DFT results

Formula  Symmetry  Case  Functional  Volume [Å³/atom]  lab value
triclinic CuMnO$_2$  #2  at 2.5 GPa  PET-OMat-S (machine-learned potential)  11.8  CuMnO2 (C2/m) at ambient pressure: volume 11.38 Å³/atom (diffraction)
α-titanium  #194  +0.75% uniaxial strain along [0001]  DFT (LDA)  16.2  unstrained Ti (P63/mmc): volume 17.66 Å³/atom (diffraction)
tetragonal V$_2$CN  #123  -2.4% biaxial strain in the (110) plane  DFT-PBE  8.5  -
tetragonal LiAuSb  #129  -2% biaxial strain in the (100) plane  DFT-r2SCAN  21.8  -
monoclinic ordered In$_{0.75}$Ga$_{0.25}$Se  #6  -  PET-OMat-S+D3(BJ) (machine-learned potential)  28.1  -
hexagonal diamond tin  -  -  DFT-r2SCAN  35.4  Sn (I41/amd): volume 27.06 Å³/atom (298 K, diffraction)
trigonal ordered HfSe$_{0.75}$S$_{1.25}$  #156  -  PBEsol+D3(BJ)  21.2  -
La4Y2O9  R3  +1% biaxial strain in the (0001) plane  MACE-MPA-0 (machine-learned potential)  15.8  -
orthorhombic Pt$_3$In$_3$Sn$_2$  #25  +1% biaxial strain in the (100) plane  MACE-MPA-0 (machine-learned potential)  23.1  -
tetragonal ordered Ga$_{0.5}$Al$_{0.5}$Sb  #115  -  DFT-PBE  30.5  -
orthorhombic Ag$_5$CuSn$_2$  #25  +0.5% uniaxial strain along [010]  DFT-r2SCAN  18.1  -
tetragonal BaSrW$_2$O$_6$  #123  -  PET-OMat-S (machine-learned potential)  14.2  -
tetragonal ordered MgS$_{0.6}$Te$_{0.4}$  #119  -  DFT-PBE  27.1  -
tetragonal EuBi$_2$O$_4$Cl  #123  -  MACE-MPA-0 (machine-learned potential)  17.8  volume 16.82 Å³/atom (diffraction)
ZrTa3Nb4N8  P3m1  -0.75% biaxial strain in the (0001) plane  PET-OMAD-S (machine-learned potential)  10.5  -
orthorhombic ZrGe$_2$SiO$_8$  #35  -  PET-OMat-S (machine-learned potential)  10.1  -
galena (lead sulfide)  #225  -  AM05  26.0  volume 25.91 Å³/atom (150 K, diffraction)
trigonal KPtS$_6$I  #149  -1.5% biaxial strain in the (10-10) plane  MACE-MPA-0 (machine-learned potential)  29.5  -
AuCu3-type YIn$_3$  -  -  DFT-PBE  25.0  volume 24.33 Å³/atom (diffraction)
rhombohedral InCu$_3$O$_2$  #166  +3.6% biaxial strain in the (0001) plane  DFT-r2SCAN  16.1  -
orthorhombic Au$_7$Ag  #47  +0.75% uniaxial strain along [001]  DFT-PBE  17.9  -
orthorhombic Ag$_2$FBr  #38  -  DFT-PBEsol  18.8  -
tetragonal KLiMoN$_2$  #115  -  PET-OMat-S (machine-learned potential)  16.0  -
m-zirconia  -  +1.5% biaxial strain in the (001) plane  rigid-ion Morse (force field)  12.0  unstrained ZrO2 (P21/c): volume 11.70 Å³/atom (diffraction)
Ga4P2AsSb  Cm  -  PET-OMAD-S (machine-learned potential)  22.6  -
cubic cesium iodide  #225  -  DFT-PBEsol  55.6  CsI (Pm-3m): volume 47.62 Å³/atom (diffraction)
hcp zinc  #194  -  PBE+D3(BJ)  14.1  volume 15.21 Å³/atom (diffraction)
rhombohedral bismuth chromite  #155  -  PET-OMat-S (machine-learned potential)  13.5  BiCrO3 (C2/c): volume 11.77 Å³/atom (80 K, diffraction)
rhombohedral Na$_2$Br$_3$  #167  -  DFT-r2SCAN  28.9  -
orthorhombic NbW$_2$Mo$_2$  #42  +0.75% biaxial strain in the (001) plane  DFT-PBEsol  16.0  -
CaI2  Pnnm  -  PET-OMat-S+D3(BJ) (machine-learned potential)  39.8  -
tetragonal Th$_3$Si$_2$  #127  -2% biaxial strain in the (100) plane  SevenNet-l3i5 (machine-learned potential)  25.1  unstrained Th3Si2 (P4/mbm): volume 25.50 Å³/atom (diffraction)